Calculated properties

- amorphous oxide of In and Zn in the atomic ratio 1:3, O atom (bonded to 1 In and 3 Zn; 3.06 Å from the defect) at an O vacancy holding one H (charge -1; as H on metal; the missing O was bonded to 1 In and 3 Zn; nearest metals In at 1.4 Å, Zn at 1.8 Å, Zn at 2.1 Å, Zn at 2.7 Å and Zn at 3.3 Å): DFT-r2SCAN (remark: such values missed their lab check; a learned potential made the glass; it may ionize in a larger cell; metals trap two of the electrons, and in HSE06 such forms are almost never as stable as charge +1) quadrupole coupling C_Q of ¹⁷O -1.41 MHz, field-gradient asymmetry η 0.47
- α-cristobalite SiO2(101) slab with single (Q3) silanols at a coverage of 4.9 nm⁻², N atom (in C6H16HfN2; bonded to 2 C and Hf; one of 2 alike) of the adsorbed product of the step O-Hf(NEtMe)3* + H → O-Hf(NEtMe)2* + HNEtMe (earlier: Hf(NEtMe)4 binds at O-H and loses NEtMe as HNEtMe), coverage 0.61 per nm²: r²SCAN on r²SCAN+rVV10 geometries (remark: the product may have lower forms) Bader charge of N (ground state) -1.31 e, Bader charge of N (with the core hole, counting its charge) -1.20 e, adsorbate's gain of Bader electrons with the core hole (which overstates the charge transfer) 0.16, range of the initial-state N 1s shifts over the like atoms (highest less lowest) 0.28 eV
- a-InGaZnO4, O atom (bonded to 1 In, 1 Ga and 1 Zn; 2.80 Å from the defect) at interstitial H (charge -1; as H on metal; nearest metals Zn at 1.6 Å, Zn at 1.7 Å, Ga at 2.5 Å, Ga at 2.8 Å and In at 3.5 Å): LAK on r²SCAN geometries (remark: such values missed their lab check; a learned potential made the glass; usually not the lowest form at this charge; includes a lasting rearrangement of the glass) quadrupole coupling C_Q of ¹⁷O 4.43 MHz
- HfZrO4 (P-1), interstitial As, an ordered alloy: DFT-HSE06 (remark: a lower state may be missing; an unsure finite-size correction; the host's gap may be too narrow; this method missed its lab check) transition level above valence band (+5/+3) 1.27 eV, transition level below conduction band (+5/+3) 4.17 eV
- amorphous Ga-Zn oxide (Ga:Zn = 2:1), O atom (bonded to 2 Ga and 1 Zn at 1.89 to 2.03 Å), defect-free, quenched sample 1: HSE06 on r²SCAN geometries (remark: such values missed their lab check; a learned potential made the glass) quadrupole coupling C_Q of ¹⁷O 3.91 MHz
- reaction Rh(CH2CHCHCH2)Cp(g) + 9 NH3(g) → Rh(s) + 9 HCN(g) + 29/2 H2(g): ωB97M-V with measured sublimation enthalpies (remark: this method missed its lab check) reaction enthalpy at 298 K 14.77 eV
- decomposition of chemisorbed or physisorbed C2H2 to surface-bound CHC and H on N/Ti-terminated TiN(100): harmonic transition-state theory on r²SCAN+rVV10//rev-vdW-DF2 (remark: the same calculation in rev-vdW-DF2 missed its lab check on barriers) log10 of the forward rate constant in s⁻¹ (200 °C) 3.7, log10 of the forward rate constant in s⁻¹ (300 °C) 5.6, log10 of the forward rate constant in s⁻¹ (400 °C) 7.0, log10 of the backward rate constant in s⁻¹ (300 °C, per site at unit coverages) 5.5, log10 of the reaction probability per collision from the gas (300 °C) -4.0
- Zr-doped SnO2 (P42/mnm, 2.08% of Sn sites substituted, 5.7×10²⁰ cm⁻³), periodic array of neutral dopants, at the undoped r2SCAN lattice, no spin-orbit coupling: LAK on r²SCAN geometries (remark: the same calculation in HSE06 missed its lab check) calculated change in the band gap on doping (between the host-like band edges) 0.089 eV
- Si4O5N2 (amorphous), reaction Si-N + H2O → Si-OH + H-N of one molecule with one Si-N bond, mean over 3 typical bonds: r²SCAN on r²SCAN+rVV10 geometries (remark: barely checked against measurements; a learned potential made the glass; probably about 0.2 eV too low, to judge by coupled cluster on molecules; at some sites the attacked bond doesn't fully break; at some sites a higher saddle may lie on the way; at some sites it includes the molecule's move from another atom, where it may react more easily) activation barrier (from the molecule's lowest state beside the bond) 1.92 eV
- monoclinic HfO2 (P21/c), C on O's site next to interstitial H, charge 0, spin 1/2, on the O site with 3 Hf at a mean 2.08 Å, about C1 symmetry, nucleus: Hf with 6 O at 2.08 to 2.21 Å, 1 C at 2.18 Å and 1 H at 2.24 Å, 2.18 Å from the atom with the most spin: DFT-HSE06 (remark: this charge is never the stable one; the isotropic part lacks core polarization) principal ¹⁷⁷Hf hyperfine value (smallest in size) 20.5 MHz, principal ¹⁷⁷Hf hyperfine value (middle in size) 21.6 MHz, principal ¹⁷⁷Hf hyperfine value (largest in size) 31.7 MHz
- aqueous conversion of [Co(C2H2O2S)(H2O)4] (octahedral, quartet, ligand bound by 1 carboxyl O and 1 thiol S) to [Co(C2H2O2S)(H2O)5] (octahedral, quartet, ligand bound by 1 thiol S), balanced by liquid water; ligand, in any protonation state: thioglycolate: ωB97M-V/SMD//B3LYP-D4 with no outer waters (remark: not checked against measurements) standard Gibbs energy change at 25 °C 32.8 kJ/mol
- a-Si:H with C_H = 10 at.% (simulation cell: H12Si108), one HF molecule, at one cell's bottleneck, in a ring of 10 Si atoms, centred 2.08 Å from the nearest atom of the undisturbed glass, closest contact H to Si 2.29 Å: r²SCAN on r²SCAN+rVV10 geometries (remark: not checked against measurements; a learned potential made the glass; for the intact gas, which may also react with the glass) barrier to permeation (highest point of the easiest path through the glass, relative to the free gas) 3.46 eV, barrier to diffusion (highest point of the easiest path through the glass, relative to the lowest site) 3.68 eV
- the reaction cyclo[CH2CH2CH2CH2CH]* → cyclo[CH2CH2CH2CHCH]* + H* on Al/Rh-terminated RhAl(110): harmonic transition-state theory on r²SCAN+rVV10//rev-vdW-DF2 (remark: the same calculation in rev-vdW-DF2 missed its lab check on barriers) log10 of the forward rate constant in s⁻¹ (200 °C) 10.4, log10 of the forward rate constant in s⁻¹ (300 °C) 10.9, log10 of the forward rate constant in s⁻¹ (400 °C) 11.2, log10 of the backward rate constant in s⁻¹ (300 °C, per site at unit coverages) 3.0
- amorphous In-Ga-Zn oxide (In:Ga:Zn = 5:1:6), Ga atom (neighbours O at 1.83, 1.86 and 1.88 Å; H at 1.57 Å; nearest metal In at 3.05 Å; 1.57 Å from the defect) at an O vacancy holding one H (charge -1; as H on metal; the missing O was bonded to 1 In, 1 Ga and 1 Zn; nearest metals In at 1.7 Å, In at 2.0 Å, In at 2.3 Å, Zn at 2.3 Å and Zn at 3.7 Å): HSE06 ΔSCF on r²SCAN geometries (remark: not checked against measurements; a learned potential made the glass; the structure isn't a minimum in HSE06; metals trap two of the electrons, and in HSE06 such forms are almost never as stable as charge +1; without the cell's charged background, about 0.2 eV higher per unit of positive charge) core-level Ga 2p binding-energy shift (relative to its element's mean in the defect-free film) -0.01 eV
- Cl substituting for Si at the coherent interface of C54 TiSi2(001) with O-terminated α-quartz SiO2(0001), one solute atom per 0.59 nm², matched at 1:1 surface cells, rotated by 0.1°, SiO2 strained by -2.9% and -3.4%, with a the shortest axis and c the longest: DFT-PBEsol (remark: not checked against measurements; an idealized interface, with no sites tried inside the SiO2) segregation energy from a substitutional site in bulk TiSi2 (negative if bound) (most stable site) -1.86 eV
- beta-N4Si3, defect pair of a carbon dopant on a nitrogen site and a carbon dopant on a silicon site (CN–CSi), charge +2, spin 1/2, on the N site with 3 Si at a mean 1.73 Å, about Cs symmetry, nucleus: C with 1 N at 1.44 Å, 1 C at 1.47 Å and 1 Si at 1.95 Å, part of the defect and with the most spin: DFT-HSE06 principal ¹³C hyperfine value (smallest in size) 38.8 MHz, principal ¹³C hyperfine value (middle in size) 40.1 MHz, principal ¹³C hyperfine value (largest in size) 276 MHz, core-polarization part of the isotropic ¹³C hyperfine coupling -93.4 MHz
- a free-standing (001) film of 6 cation layers cut from polar orthorhombic (Pca21) ZrO2, polar axis c, with 3 H2O taken up on each face per 27 Å² cell, faces named by its polarization as cut: r²SCAN+rVV10 (remark: not checked against measurements; the film left that phase as it relaxed, and what it became depends on the search) mean bond length in cation layer 1 (counted from the polarization's positive face) 2.139 Å, mean bond length in cation layer 2 (counted from the polarization's positive face) 2.129 Å, mean bond length in cation layer 3 (counted from the polarization's positive face) 2.128 Å, mean bond length in cation layer 4 (counted from the polarization's positive face) 2.128 Å, mean bond length in cation layer 5 (counted from the polarization's positive face) 2.130 Å, mean bond length in cation layer 6 (counted from the polarization's positive face) 2.135 Å
- the reaction CH3* + O* → CH2* + OH* on Cu(111): harmonic transition-state theory on RPBE//rev-vdW-DF2 log10 of the forward rate constant in s⁻¹ (200 °C, per site at unit coverages) 1.8, log10 of the forward rate constant in s⁻¹ (300 °C, per site at unit coverages) 3.7, log10 of the forward rate constant in s⁻¹ (400 °C, per site at unit coverages) 5.1, log10 of the backward rate constant in s⁻¹ (300 °C, per site at unit coverages) 5.7
- gaseous Ti(NMe2)(OH)⁺, doublet, cation of: (dimethylamido)(hydroxo)titanium: ωB97X-D3(BJ) Ti-N distance 1.817 Å, Ti-O distance 1.761 Å, N-Ti-O angle 125 degrees
- adsorbed MoCl4 on Mo(110) with preadsorbed Cl at 5.3 atoms/nm², 1.12 nm² cell: rev-vdW-DF2 (remark: this method missed its lab check on clean surfaces; the layer rearranges into a higher form than its reference, and a lower one may exist; it may split as it lands; an adsorbed state may be short-lived) change in adsorption energy from the clean surface (positive if weaker) 1.54 eV
- one Ta atom on a free-standing octahedral (1T) TiS2 monolayer missing one S atom from the upper face and a nearest S atom from the lower face: RPBE on r²SCAN+rVV10 geometries (remark: the same calculation in r2SCAN+rVV10 missed its lab check; includes a lasting relaxation of the sheet; the empty opening is metastable) energy relative to the free atom (at the transition state for passing through) -4.39 eV, energy relative to an adatom on the pristine sheet (at the transition state for passing through) 1.55 eV
- clean (110) facet of W, SiH2I2 adsorbed on a full inhibitor layer of butanethiol (bound by BuSH → C4H9* + S* + ½ H2; 2.7 per nm²), 1.48 nm² cell: r²SCAN+rVV10 (remark: not checked against measurements) molecular adsorption energy (negative if bound) -0.59 eV
- clean Cu2O(111) surface, ordered monolayer of the phosphonic acid C7H9O3P (R-PO(OH)2 → RPO3H* + H*, R = benzyl, H* on a surface anion), 4.84 molecules per nm², 3 per cell: optB88-vdW on rev-vdW-DF2 geometries (remark: this kind of calculation missed its lab check; such changes were mostly too negative; a non-stoichiometric surface may be more stable; not every molecule is bonded to the surface; protons moved, so the layer isn't quite the equation's product; includes a rearrangement of the surface) change in work function on coating (the step in the vacuum level, with no band bending) -0.95 eV
- Si (Fd-3m), in shear on (111) along [-1-12], other stresses relaxed: DFT-PBEsol (remark: past the first instability in r2SCAN) true shear stress (at 24.5% shear strain) 10.7 GPa, true shear stress (at 25.4% shear strain) 10.4 GPa, true shear stress (at 26.2% shear strain) 9.89 GPa, true shear stress (at 28% shear strain) 8.63 GPa
- hydroxylated alpha-Al2O3 (0001) carrying 15.3 × 10¹⁴ bridging OH/cm², band of the O-H stretch of hydrogen-bonded OH bonded to two Al (the 2nd highest in wavenumber of 3 such; 3 modes per cell) at the reacting site after the step O-H* + MoF6 → O-MoF5* + HF, 1.4 nm² cell: DFT-PBEsol (remark: such values missed their lab check in r2SCAN+rVV10; the product may have lower forms) harmonic wavenumber (intensity-weighted mean) 3613 cm-1
- amorphous In-Ga-Zn oxide (In:Ga:Zn = 2:2:1), O atom (bonded to 1 In, 1 Ga and 2 Zn at 1.88 to 2.18 Å), defect-free, quenched sample 2: HSE06 on r²SCAN geometries (remark: such values missed their lab check; a learned potential made the glass) quadrupole coupling C_Q of ¹⁷O 2.54 MHz
- interstitial C at the asymmetric 52.2° grain boundary (3 -4 0)/(2 -11 10) (Σ75) in CsCl-type RuAl, site ranked 16 of 125 from the most stable by a learned potential, 0.75 solute atoms per nm²: r²SCAN + Landauer transport (remark: this method missed its lab check on pure metals' clean boundaries) specific resistance added to the clean boundary's 0.171 fΩ m², specific resistance 1.51 fΩ m², mean electron reflection probability (incident from the (3 -4 0) grain) 67.2 %, mean electron reflection probability (incident from the (2 -11 10) grain) 67.3 %, Landauer conductance per area 0.4452 ×10¹⁵ S/m²
- Cr substitutional at the S site of freestanding single-layer 2H-WS2: rev-vdW-DF2 (remark: not checked against measurements) formation energy when neutral (from bcc Cr and α-S) 4.58 eV
- SiCH2CHCH2 adsorbed on Si-terminated PtSi(011) (axes b < a < c): rev-vdW-DF2 (remark: this method missed its lab check) formation energy (against CH4(g), SiH4(g) and H2(g)) 1.54 eV
- AuGeLu (P63mc): DFT-r2SCAN lattice constant a 4.394 Å, lattice constant c 7.152 Å; vs observed: a = 4.378, c = 7.114 Å (diffraction)
- gas-phase reaction VCl → V + Cl: CCSD(T)//PBE0-D3(BJ) (remark: a ground state's spin is unsure; a large T1 diagnostic) bond dissociation enthalpy at 298 K 402.0 kJ/mol
- NiSi2 (Fm-3m), isolated 0.62 nm thick (111) slab, 6 atomic layers, both faces Si-terminated and cut 0.78 Å above the next Ni layer, with 8 F atoms/nm² adsorbed in an ordered layer on the top face: DFT-r2SCAN relaxed interlayer spacing (layers 1 and 2 from the top) 0.937 Å, relaxed interlayer spacing (layers 2 and 3 from the top) 0.607 Å, relaxed interlayer spacing (layers 3 and 4 from the top) 1.666 Å